Calculated properties

* zinc tin arsenide (ZnSnAs2) (space group P-4m2), indium replacing zinc (In_Zn), 1 in 8: PET-OMAD-S (machine-learned potential) energy of substitution 0.16 eV
* NiAs-type PtSb(11-20) surface, 8.5 Å film: PBE work function 4.63 eV
* Si2CGe(10-10) surface (space group P63mc), 14.7 Å film: PBEsol work function 4.90 eV
* TiSiC2 (space group R3m), neutral missing carbon atom (v_C) (next to 3 Si and 1 Ti), 64-atom cell, from the pure elements: vdW-DF (remark: doubtful: it includes the strain energy of another functional's geometry) ΔE_f 2.42 eV
* MoVTe4 (space group P-6m2), neutral Mo vacancy, 24-atom cell: LDA near-Fermi-level density of states (DOS, window half-width ≈ 0.4 eV) 0.685 states/eV per atom, spin polarisation in the vicinity of the Fermi level -6.73 %, total spin magnetic moment of the cell 3.039 μB, highest spin magnetic moment among all atomic sites 0.798 μB
* GeSiO4 (space group Pmn21): HSE06@PBE computed lowest direct bandgap 4.854 eV
* Ge2SSe (space group P21/m), isolated sheet, 1 layer: HSE06@PBE computed energy band gap 1.83 eV [experimental value: bulk Ge2SSe (alloy, Pnma): band gap 1.28 eV (optical absorption)]
* CV2(11-20) surface (space group P-3m1), 5.7 Å film: PBEsol surface formation energy 3.70 J m-2
* BiSbTe3 (space group R3m), isolated sheet, 1 layer: revPBE+D3 ionization potential 5.02 eV
* Ga3Al3P5As (space group P1), neutral phosphorus interstitial (P_i), 24-atom cell, from the pure elements: PBE ΔE_f 3.31 eV
* Sn2Ge5Si (space group P3m1), Sb substituting for Si, 1 in 4: rev-vdW-DF2 computed HOMO-LUMO gap 0.000 eV
* nickel monosilicide (NiSi), (001)-oriented slab, about 8 Å thick, with Ge for the outermost Si: PBEsol work function 4.58 eV
* gallium antimonide (GaSb) (space group I-4m2): PBEsol enthalpy of formation 0.01 eV/atom [experimental value: GaSb (F-43m): formation enthalpy -43.9 kJ/mol, or -0.227 eV/atom (298 K)]
* pyrite-type MgTe2 (space group Pa-3), (111) surface, 4.1 Å film: PBE computed energy band gap 0.00 eV
* TiIrO4 (space group Cmmm), neutral O vacancy (next to 1 Ir and 2 Ti), 24-atom cell, from the pure elements: SevenNet-0 (machine-learned potential) ΔE_f 3.08 eV
* AlVSe2Te2 (space group Pm), sheet, 2 layers: PBE+D3(BJ) mean nearest-neighbour distance 2.551 angstrom, height difference Δz between the highest and lowest atoms 9.665 angstrom, mean spacing of neighbouring layers 6.342 angstrom
* sodium chromate (Na2CrO4) (space group Cmcm): HSE06 (remark: doubtful) computed maximum gap around the Fermi energy 4.152 eV, computed HOMO-LUMO gap 4.152 eV
* rhodium (Rh), (111)-oriented slab, about 11 Å thick, with Ni for the outermost Rh: PBEsol net magnetic moment μ 0.27 μB per atom
* Mg10CdPb(10-10) surface (space group P-62m), 14.3 Å film: PBEsol mean nearest-neighbour distance 3.075 angstrom, film thickness (nucleus to nucleus) 12.86 angstrom, minimum distance between any two atoms 2.983 angstrom
* Sb2GaP2As (space group Cm), isolated sheet, 2 layers: PBEsol+D3(BJ) (remark: doubtful) work function 3.91 eV
* Mo4Ag (space group Fmmm), (010) surface, 6.6 Å film: LDA work function 5.13 eV
* rhombohedral chromium(III) chloride, neutral missing chlorine atom (v_Cl), 32-atom cell: r2SCAN+rVV10 total spin magnetic moment of the cell 25 μB, highest spin magnetic moment among all atomic sites 3.328 μB
* ScCu3In2O6 (space group C2/m): r2SCAN+D3(BJ)-ATM enthalpy of formation -1.74 eV/atom
* iron monoboride (FeB) (space group Pnma), (001)-oriented surface, 5.9 Å film: PBEsol surface formation energy 3.24 J m-2
* Zn2TiSnO6 (space group R3): GW (G₀W₀@PBE) computed energy band gap 4.40 eV
* β-tin nitride: PBEsol Hill-averaged shear modulus G_H 32.12 GPa, Young's modulus (Voigt–Reuss–Hill average) 88.04 GPa, single-crystal elastic constant C11 142.8 GPa, single-crystal elastic constant C12 106.2 GPa, single-crystal elastic constant C13 69.82 GPa, single-crystal elastic constant C33 256.6 GPa [experimental value: Sn3N4 (γ, spinel, Fd-3m): shear modulus 64 GPa (nanoindentation)]
* SrBiS2F (space group P4/nmm), isolated sheet, 1 layer: r2SCAN+D3(BJ) mean nearest-neighbour distance 2.548 angstrom, height difference Δz between the highest and lowest atoms 10.77 angstrom, a-axis length 4.021 angstrom
* ZrTi2N3 (space group P-3m1), (10-10) surface, 5.3 Å film: r2SCAN (remark: doubtful: the average over energy may be far from the value at the Fermi level itself, and can even change the other way) near-Fermi-level density of states (DOS, window half-width ≈ 0.2 eV) 0.395 states/eV per atom
* cubic Laves phase YIr2, zirconium replacing yttrium (Zr_Y), 25% Zr: WC (remark: doubtful: the average over energy may be far from the value at the Fermi level itself, and can even change the other way) near-Fermi-level density of states (DOS, window half-width ≈ 0.4 eV) 0.763 states/eV per atom
* CrSeTe (space group P3m1), isolated sheet, 2 layers: vdW-DF-cx (remark: doubtful) work function 5.14 eV
* beta-lithium gallate(100) surface, 5.4 Å film: PBEsol mean nearest-neighbour distance 1.807 angstrom, film thickness (nucleus to nucleus) 3.190 angstrom, minimum distance between any two atoms 1.803 angstrom
* Zr2N(100) surface (space group P42/mnm), 13.4 Å film: PBEsol work function 3.35 eV